Simulation summary

Task: estimate the MACE-MPA-0 (machine-learned potential) result for N₁₂Nb₅Ta₅ in P321.
Answer: elastic constant C44 164.9 GPa, Voigt-Reuss-Hill Poisson ratio ν_VRH 0.258, speed of sound (longitudinal, polycrystalline) 6.990 km/s, isotropic aggregate V_S 3.994 km/s and θ_D from elastic constants 589.2 K

Task: estimate the SevenNet-0 (machine-learned potential) result for Li₂Ti in P6₃/mmc.
Answer: elastic constant C44 16.30 GPa, Voigt-Reuss-Hill Poisson ratio ν_VRH 0.395, speed of sound (longitudinal, polycrystalline) 6.474 km/s, isotropic aggregate V_S 2.697 km/s and θ_D from elastic constants 360.6 K

Task: estimate the EAM (force field) result for NiPtZr₂ in P4/mmm (remark: doubtful: it relaxed to a cell whose proportions differ from the given one's by over 8%).
Answer: elastic constant C44 69.93 GPa, Voigt-Reuss-Hill Poisson ratio ν_VRH 0.369, speed of sound (longitudinal, polycrystalline) 4.298 km/s, isotropic aggregate V_S 1.956 km/s and θ_D from elastic constants 251.8 K

Q: What does MACE-MPA-0 (machine-learned potential) give for Cu₅MgO₆ in P3m1?
A: The elastic constant C44 is 17.97 GPa, the Voigt-Reuss-Hill Poisson ratio ν_VRH is 0.430, the speed of sound (longitudinal, polycrystalline) is 5.445 km/s, the isotropic aggregate V_S is 1.904 km/s and the θ_D from elastic constants is 283.8 K.

Task: estimate the PET-OMAD-S (machine-learned potential) result for Al₃AsP₂ in I-4m2.
Answer: elastic constant C44 52.55 GPa, Voigt-Reuss-Hill Poisson ratio ν_VRH 0.280, calculated Vickers hardness (empirical relation) 6.059 GPa, speed of sound (longitudinal, polycrystalline) 6.803 km/s, isotropic aggregate V_S 3.760 km/s and θ_D from elastic constants 450.4 K

Q: What does PBE+D3 give for As₂In₄PSb in P-42m (remark: doubtful)?
A: The elastic constant C44 is 28.99 GPa, the Voigt-Reuss-Hill Poisson ratio ν_VRH is 0.303, the calculated Vickers hardness (empirical relation) is 3.448 GPa, the speed of sound (longitudinal, polycrystalline) is 3.917 km/s, the isotropic aggregate V_S is 2.082 km/s and the θ_D from elastic constants is 222.8 K.

Task: estimate the PET-OMAD-S (machine-learned potential) result for potassium azide in P4/mmm.
Answer: elastic constant C44 0.46 GPa and Voigt-Reuss-Hill Poisson ratio ν_VRH 0.384

Task: estimate the PBEsol result for elemental sodium in Im-3m.
Answer: elastic constant C44 6.26 GPa and Voigt-Reuss-Hill Poisson ratio ν_VRH 0.343
As measured, it has a C44 of 4.3 GPa and a Poisson's ratio of 0.34.